With DFT (r2SCAN), we obtain for ordered In0.25Ga0.75P0.5As0.5 in #6 a density ρ of 4.882 g/cm3, a mean NN distance of 2.421 Å, a length of lattice vector a of 6.578 Å, a b-axis lattice constant of 3.983 Å, a unit-cell parameter c of 6.956 Å and an interaxial angle β in the conventional cell of 90.12 °.
With HSE12s, we obtain for ordered NbAs0.25P0.75 in #5 (under biaxial strain of -0.75% in the (001) plane) a volume per atom of 16 Å³/atom.
With GW (G0W0@PBE), we obtain for Al3P2N in #119 a theoretical direct gap E_g,dir of 1.743 eV.
Calculations on ZrRhBi in F-43m with DFT (r2SCAN) yield a volume per atom of 22 Å³/atom.
With r2SCAN+D3(BJ)-ATM, we obtain for zinc-blende AlP in F-43m (+1.2% uniaxial strain along [111]) a volume per atom of 20 Å³/atom.
Calculations on Mg5PbSe6 in #12 with SevenNet-l3i5 (machine-learned potential) (remark: without LO-TO splitting) yield a highest Γ-point phonon frequency of 259 1/cm.
Calculations on LaGdY2Bi2 in C2/m with DFT (PBEsol) yield a density of electronic states g(E) within roughly 0.4 eV on either side of the Fermi level of 1.037 states/eV per atom, a spin polarisation of the electronic states near the Fermi level of -13.03 %, a highest Gamma-point phonon wavenumber of the calculated cell of 142.1 1/cm, a maximum site-projected spin moment of 7.233 μB and a ΔE_mix vs. I4/mmm LaYBi and I4/mmm GdYBi of 14.31 meV atom⁻¹.
With hybrid DFT (HSE06), we obtain for YLiC in #216 (remark: doubtful: it includes the strain energy of another functional's geometry) an E_f of -0.2 eV/atom.
With DFT (PBEsol), we obtain for TlNaS5 in #8 a bulk modulus B_0 of 17 GPa.
Calculations on ordered Cs0.5Na0.5MgSb in #99 with hybrid DFT (HSE06) yield a theoretical direct gap E_g,dir of 1.477 eV.
Calculations on MoLiRb2F6 in #225 with DFT (r2SCAN) yield a maximum site-projected spin moment of 1.973 μB.
With CHGNet 0.3.0 (machine-learned potential), we obtain for cubic AlPt3 (under biaxial strain of -1.6% in the (110) plane) a volume per atom of 15 Å³/atom.
With DFT (r2SCAN), we obtain for Y2B2O4SeS in #8 a static ε_r of 10.
Calculations on wurtzite beryllia in #186 (at a pressure of 4 GPa) with Tersoff (force field) yield a volume per atom of 7 Å³/atom. Experiment gives BeO (P63mc) at ambient pressure a volume of 6.90 Å³/atom (diffraction).
Calculations on anatase-type zirconium oxide (at a pressure of 4 GPa) with N12 yield a volume per atom of 14 Å³/atom. Experiment gives ZrO2 (P21/c) at ambient pressure a volume of 11.88 Å³/atom (diffraction).
Calculations on Al9CuRh2 in #164 with hybrid DFT (HSE06) (remark: without LO-TO splitting) yield a highest Γ-point phonon frequency of 400 1/cm.
With HSE06+D3(BJ), we obtain for Ga6Se5S in #156 (at a pressure of 1.5 GPa) a theoretical band gap of 1.6 eV.
With DFT (PBEsol), we obtain for ordered AuScSe0.5S1.5 in #8 (remark: doubtful) a relative permittivity ε_r (electronic contribution, averaged over directions) of 8.120 and a long-wavelength refractive index n_∞ averaged over polarisation directions of 2.849.
Calculations on AlMgZr2 in #65 (in the Zr2ZnAl lattice) with WC (remark: doubtful) yield an average band velocity magnitude at E_F of 3.236 10⁵ m/s.
Calculations on Zn4CoMn in #123 (-3% axial strain in the [100] direction) with DFT (PBEsol) yield a density of electronic states g(E) within roughly 0.2 eV on either side of the Fermi level of 0.604 states/eV per atom, a spin polarisation of the electronic states near the Fermi level of -40.09 %, a maximum site-projected spin moment of 2.640 μB, a ΔE vs. the undeformed cell of 3.358 meV atom⁻¹ and a σ_uniaxial (tensile > 0) of -2.736 GPa.
Calculations on InAg2Ti in #99 with DFT (PBEsol) yield a volume per atom of 18 Å³/atom.
With DFT (PBEsol), we obtain for AgZrSi in #187 (remark: without LO-TO splitting) a highest Γ-point phonon frequency of 328 1/cm.
Calculations on ordered ZnS0.2Te0.8 in #119 with vdW-DF-cx yield a m_h* (harmonic average over directions) of 0.218 m_0.
Calculations on AgAuF6 in #149 with hybrid DFT (HSE06) (remark: doubtful) yield a m_h* (harmonic average over directions) of 1.575 m_0.